Simulation summary

1. cubic zinc arsenide (Pn-3m), at 1.5 GPa: PET-OMAD-S (machine-learned potential) volume 19.6 Å³/atom; vs lab value: Zn3As2 (Pn-3m) at ambient pressure: volume 19.61 Å³/atom (diffraction)